DFT results

| Compound | Symmetry | Case | Theory | V/N [Å^3/atom] | lab value |
|---|---|---|---|---|---|
| W3NbS8 | No. 25 | -1% biaxial strain in the (010) plane | GFN1-xTB (tight binding) | 16.6 | - |
| fluorite-type CoSi2 | No. 225 | - | PBE | 12.8 | volume = 12.87 Å³/atom (diffraction) |